{"compound": "Sr3RuO6", "space_group": "P21/c", "system": "(11-3) surface", "method": "r²SCAN", "E_surf [J/m2]": 0.9}
{"compound": "Be5Te3Se2", "space_group": "C2", "method": "HSE06", "calculated VBM–CBM gap [eV]": 2.8}
{"compound": "Ba2BiInSe5", "space_group": "Cmc21", "method": "HSE06 with spin-orbit coupling where it matters, at 300 K", "HSE06 electron DOS mass [m_0]": 0.94}
{"compound": "ordered Cd0.5Zn0.5Se0.5S0.5", "space_group": "R3m", "method": "HSE06", "calculated lowest direct bandgap [eV]": 1.63, "calculated band gap with SOC [eV]": 1.49, "observed": "Cd0.5Zn0.5Se0.5S0.5 (wurtzite, P63mc): band gap 2.43 eV (film, 300 K, optical transmission)"}
{"compound": "Sc4CoAl", "space_group": "F-43m", "method": "revTPSS", "ρ_calc [g cm⁻³]": 3.76, "density of states at the Fermi level [per eV per atom]": 0.86}
{"compound": "Ca2TaMoO6", "space_group": "P21/m", "method": "r²SCAN+U", "ρ_calc [g cm⁻³]": 6.14, "formation energy with respect to competing phases [meV atom⁻¹]": -13}
{"compound": "SrNi2Si", "space_group": "P63/mmc", "method": "r²SCAN+rVV10", "ρ_calc [g cm⁻³]": 5.35, "formation energy with respect to competing phases [meV atom⁻¹]": 11, "atomization energy per atom [eV atom⁻¹]": 4.63, "density of states at the Fermi level [per eV per atom]": 0.57}
{"compound": "rutile-type MnF2", "method": "r²SCAN+U", "atomic volume [Å³ per atom]": 13, "observed": "volume 13.10 Å³/atom (diffraction)"}
{"compound": "SrNi2Al9", "space_group": "P6/mmm", "method": "r²SCAN", "net magnetic moment μ [μ_B/atom]": 0.0}
{"compound": "Pd2Te", "space_group": "Pnma", "method": "r²SCAN+rVV10", "E_f [eV atom⁻¹]": -0.3}
{"compound": "Ge2As2Se5", "space_group": "P-3m1", "method": "rev-vdW-DF2", "E_f [eV atom⁻¹]": -0.2}
{"compound": "TiGeO4", "space_group": "Cmmm", "method": "a learned potential, Reuss's bound at 300 K, on a structure that the potential relaxed and DFT didn't", "MLFF Reuss bound on the bulk modulus at room temperature [GPa]": 234.3}
{"compound": "L12 HfIr3 (211)", "method": "r²SCAN", "E_surf [J/m2]": 3.0}
{"compound": "La3Nb8O24 (100)", "space_group": "C2/m", "method": "r²SCAN", "E_surf [J/m2]": 1.0}
{"compound": "Zn2Sn2SbP3", "space_group": "C2", "method": "r²SCAN", "calculated lowest direct bandgap [eV]": 0.66}
{"compound": "WC-type ZrTe", "method": "r²SCAN", "degree of current spin polarization (negative when minority-spin dominated) [%]": 0.00, "minimum plasma frequency over all directions [eV]": 0.95, "highest Drude plasma frequency along any direction [eV]": 1.19, "ρλ figure of merit [10⁻¹⁶ Ω m²]": 156.0, "minimum ρλ over the transport axes [10⁻¹⁶ Ω m²]": 126.8, "resistivity scaling figure of merit ρ_0 × λ (worst axis) [10⁻¹⁶ Ω m²]": 176.4}
{"compound": "Sc4GeS3", "space_group": "I4/mmm", "method": "r²SCAN", "calculated VBM–CBM gap [eV]": 0.0}
{"compound": "Sc2GeO5", "space_group": "P21/c", "method": "r²SCAN", "maximum directional lattice thermal conductivity at room temperature from the Boltzmann transport equation with r2SCAN [W/(m·K)]": 2.22}
{"compound": "Ca11Cu4In9", "space_group": "Cmmm", "method": "r²SCAN", "atomic volume [Å³ per atom]": 25}
{"compound": "NaIrP", "space_group": "P4/nmm", "method": "Ziman's formula (on r²SCAN's electron-phonon coupling, with PBEsol's spin-orbit correction)", "phonon-limited TCR at room temperature (r2SCAN, including any SOC correction) [% per K]": 0.363}
{"compound": "TmMg3Au2", "space_group": "P-62m", "method": "r²SCAN, for the best-conducting or the mean polarisation", "lowest plasmon energy for the most conductive or the average polarisation [eV]": 10.42}
{"compound": "MgGe2O5", "space_group": "Pbam", "method": "r²SCAN", "calculated VBM–CBM gap [eV]": 3.7}
{"compound": "AgInS2", "space_group": "P-4m2", "method": "strained cells' stresses (r²SCAN)", "P-wave modulus (AMSET input) [GPa]": 80}
{"compound": "Tm4GaS2", "space_group": "Cmcm", "method": "r²SCAN", "minimum over directions of the r2SCAN phonon-limited resistivity ρ at room temperature [micro-ohm cm]": 60.30}